Simulation summary

According to DFT (PBEsol), W4MoN5 (tungsten molybdenum nitride) (space group P-6m2, No. 187) (+2% uniaxial deformation along [0001]) has a calculated band gap of 0.0 eV.

According to r²SCAN+D3(BJ), ZnGa2SiO6 (space group I4/m, No. 87) has a calculated band gap of 1.5 eV.

At the DFT (r2SCAN) level, LaLuAl2O6 (space group R32) (+3% biaxial strain in the (0001) plane, other dimensions held) shows a calculated band gap of 5.3 eV.

At the HSE06@PBE level, AgYO2 (silver yttrium oxide) (space group P6_3/mmc, No. 194) (under biaxial strain of -1% in the (11-20) plane) shows a calculated band gap of 4.0 eV.

At the DFT (r2SCAN) level, T2-V5B2Si (under biaxial strain of +2% in the (001) plane, other dimensions fixed) shows a calculated band gap of 0.0 eV.

Experimentally, CdSnO3 (Pnma) has a band gap of 3.0 eV (powder). According to LAK, CdSnO3 (space group Pnma) has a calculated band gap of 2.0 eV.

According to DFT (PBEsol), SrAl2ZrO6 (strontium aluminum zirconium oxide) (space group R32, No. 155) has a calculated band gap of 3.6 eV.

According to HSE06@PBE, Na2FBr (space group R-3m, No. 166) has a calculated band gap of 4.2 eV.

At the DFT (PBE) level, Re3Mn3In2C2 (rhenium manganese indium carbide) (space group P-4m2, No. 115) (remark: not the ground state) shows a calculated band gap of 0.0 eV.

At the HSEsol level, SnSiO4 (space group P2, No. 3) shows a calculated band gap of 4.3 eV.

In experiments on CsI (Pm-3m), the band gap is 6.2 eV. At the DFT (PBEsol) level, CsCl-type CsI (space group Pm-3m) shows a calculated band gap of 3.9 eV.

At the PW91 level, TaNbCN (space group P3m1) (+2.4% uniaxial strain along [0001], other dimensions held) shows a calculated band gap of 0.0 eV.

According to HSE06@PBE, Ge3Si3N8 (space group C2, No. 5) (under biaxial strain of -1.5% in the (001) plane) has a calculated band gap of 4.6 eV.

At the PBE0@PBE level, Ga7AlP3As5 (space group Cm, No. 8) (under biaxial strain of -0.8% in the (001) plane) shows a calculated band gap of 2.5 eV.

At the DFT (r2SCAN) level, HfSnS4 (hafnium tin sulfide) (space group Pc, No. 7) shows a calculated band gap of 0.7 eV.

Experimentally, unstrained Ba2ZrTiO6 (alloy, Pm-3m) has a band gap of 3.3 eV (diffuse reflectance). At the GW (G0W0 from PBE) level, Ba2ZrTiO6 (barium zirconium titanium oxide) (space group Fm-3m, No. 225) (under biaxial strain of +1% in the (001) plane) shows a calculated band gap of 3.7 eV.